Calculated properties

Calculations on orthorhombic titania in Pmmn with B3LYP yield a formation energy of -3.31 eV per atom. In experiments on TiO2 (P42/mnm), the formation enthalpy is -943.9 kJ/mol (298 K, CODATA review of thermochemical data).